Simulation summary

Compound; Symmetry; Case; Functional; Remark; Result; measured
RuNO2F6; Cmmm; at 6 gigapascals; M06-2X; doubtful: differences from other cells or methods may come from unequal k-meshes, smearings or other settings; largest local spin magnetic moment μ_spin 2.391 μB; -
Pb2MgSnSe4; P2/m; -; HISS; -; volume 26.5 Å3/atom; -
Ni2AuSn2; P3m1; at 3 gigapascals; mBEEF; -; volume 16.2 Å3/atom; -
Zr3Rh2AuAl3; P-62m; -; LDA; doubtful: the average over energy may be far from the value at the Fermi level itself, and can even change the other way; electronic density of states near the Fermi level (within about 0.2 eV) 0.390 states/eV per atom; -
TaRu5Si4; P4/mmm; +0.75% biaxial strain parallel to (110); PBEsol; doubtful; energy relative to the unstrained structure 1.938 meV atom⁻¹; -
tetragonal Fe2B; I4/mcm; -; HSE06; -; E_f -0.16 eV per atom; formation enthalpy = -71.2 kJ/mol (tetragonal)
RuRhGa2; P4/mmm; -; r²SCAN; -; "mass per unit volume 10.58 g/cm^3; avg. NN distance r_NN 2.597 Å; a-axis length 4.229 Å; unit-cell edge length c 3.015 Å; average nearest-neighbor distance at the 8-coordinate Ga site 2.597 Å"; -
Al5N2P2As; R3m; -2% uniaxial strain along [1-100]; optB88-vdW; -; electronic density of states near the Fermi level (within about 0.2 eV) 0.044 states/eV per atom; -
TiW3; P2/m; -; r2SCAN+D3(BJ)-ATM; -; volume 15.7 Å3/atom; -
alpha-titanium; -; +1.8% shear, axes [0001] and [11-20]; PBEsol; -; "electronic density of states near the Fermi level (within about 0.2 eV) 1.135 states/eV per atom; average v_F 2.650 10⁵ m/s; orientationally averaged unscreened plasma frequency 3.939 eV; orientationally averaged ρλ figure of merit 11.19 10⁻¹⁶ Ω m²; energy relative to the unstrained structure 0.818 meV atom⁻¹; shear stress σ_s 0.806 GPa"; unstrained Ti (P63/mmc): plasma energy = 2.52 eV (Drude fit by eye to infrared optical constants)
RbLiZnSe2; I-4m2; -; LDA; -; calculated band gap E_g 1.90 eV; -
quartz-type aluminum arsenate; -; -0.75% biaxial strain parallel to (0001); DD-RSH-CAM; -; calculated minimum direct energy gap 9.486 eV; -
V2Zn3; P-1; -; optB88-vdW; -; magnetic moment per atom 0.10 μB per atom; -
Al2NP; Pmn21; at 12 gigapascals; r²SCAN; -; "maximum first-shell Al–neighbour separation r_max 1.946 Å; relative volume change -8.097 %"; -
Zn3STe2; Cmc21; -; r2SCAN+D3(BJ); -; calculated band gap E_g 2.06 eV; -
Hg2CuTi-type Ti2CoGa; -; -; LDA; -; "electronic density of states near the Fermi level (within about 0.2 eV) 1.159 states/eV per atom; average v_F 1.403 10⁵ m/s; spin polarization near E_F 72.34 %; largest local spin magnetic moment μ_spin 0.939 μB"; -